DFT results

According to HSE06, MoSnO$_2$ in C2/m has a calculated band gap of 0.0 eV. According to PBEsol, TaMo$_2$ in Fd$\bar{3}$m has a calculated band gap of 0.0 eV. According to HISS, Fe2CoGe in P4/mmm (+0.5% biaxial strain in the (100) plane) has a calculated band gap of 0.0 eV. According to HSE06+D3(BJ), HfTiNbSe$_6$ in R3 has a calculated band gap of 0.0 eV. At the r²SCAN50 level, Hg$_2$Zn$_3$S$_2$Se$_3$ in R3m shows a calculated band gap of 3.3 eV. At the HSE06 level, MgHfN$_2$ in R$\bar{3}$m (-1% uniaxial strain along [0001]) shows a calculated band gap of 1.9 eV. According to HSE12s, HgCdSe$_2$ in R3m has a calculated band gap of 0.6 eV. According to M06-SX, monoclinic As₂H₂K₃RbZn₂ in Pm (under uniaxial strain of -3.6% in the [001] direction) has a calculated band gap of 2.3 eV. At the evGW@r²SCAN level, beta-selenium dioxide in Pmc2$_1$ (+1.6% biaxial strain in the (001) plane, other dimensions held) shows a calculated band gap of 6.2 eV. According to HSE06, Cd$_4$Zn$_2$Se$_5$Te in P3m1 has a calculated band gap of 0.8 eV. At the TASK level, Al$_3$P$_2$Bi in P$\bar{4}$m2 (on the lattice of Al3P2Sb) shows a calculated band gap of 0.8 eV. According to mTASK, potassium telluride in P4/nmm has a calculated band gap of 5.9 eV. At the LDA level, K$_3$AgO$_2$ in Ibam shows a calculated band gap of 2.0 eV. According to sX-LDA, ZrAgGa$_2$ in P4/mmm (+3% biaxial strain in the (001) plane, other dimensions held) has a calculated band gap of 0.0 eV. At the PBEsol level, ZnCdSSe in Cm (+1% biaxial strain in the (001) plane) shows a calculated band gap of 1.0 eV. As measured, Cd0.5Zn0.5S0.5Se0.5 (wurtzite, P63mc) has a band gap of 2.43 eV (film, 300 K, optical transmission). According to HSE12s, TiGe in P21/m has a calculated band gap of 0.0 eV. At the r2SCAN level, Cs$_3$Na$_3$P$_2$ in R$\bar{3}$m shows a calculated band gap of 0.7 eV. According to HSE06, zinc-blende indium antimonide in F$\bar{4}$3m (+2% uniaxial strain along [110], other dimensions held) has a calculated band gap of 0.2 eV. Experimentally, unstrained InSb (sphalerite, F-43m) has a band gap of 0.18 eV (at Γ). According to HSE06, Li$_2$SnPbSe$_3$ in Cm has a calculated band gap of 0.9 eV. At the r2SCAN level, Ga$_3$AlN$_3$P in R3m shows a calculated band gap of 0.5 eV. At the HSE06 level, BaSrMo$_2$O$_8$ in Pm (+1.6% biaxial strain in the (100) plane) shows a calculated band gap of 5.6 eV. When BaSrMo2O8 (alloy, I41/a) is measured, the band gap is 4.71 eV (nanostructure, UV-visible absorption). According to HSE12, Ga$_3$As$_2$Sb in Cm has a calculated band gap of 0.6 eV. At the HSE06 level, GeSn$_5$C$_2$ in P3m1 shows a calculated band gap of 0.0 eV. According to LDA, La$_2$SeSAt$_2$ in Cm has a calculated band gap of 2.2 eV. According to LDA, YGaAl$_2$N$_4$ in Cm (on the lattice of ScGaAl2N4) has a calculated band gap of 2.5 eV. At the PBEsol level, MgCdSTe in R3m (-1% biaxial strain in the (0001) plane) shows a calculated band gap of 0.7 eV. According to BEEF-vdW, MgSnZn$_2$Te$_4$ in I$\bar{4}$ has a calculated band gap of 0.8 eV. At the PBEsol+DMFT level, MoOBr$_2$I$_2$ in C2/m (-0.75% biaxial strain in the (001) plane) shows a calculated band gap of 0.0 eV. At the HSE06 level, YPtP$_2$ in I$\bar{4}$m2 shows a calculated band gap of 0.0 eV. According to TM, Cd$_7$HgSe$_8$ in P3m1 (on the lattice of Cd7HgS8) has a calculated band gap of 0.7 eV. According to HSE06, Heusler MnFe$_2$Si (+0.75% uniaxial strain along [001]) has a calculated band gap of 0.0 eV. At the r²SCANh level, CaLaNS in R3m shows a calculated band gap of 2.9 eV.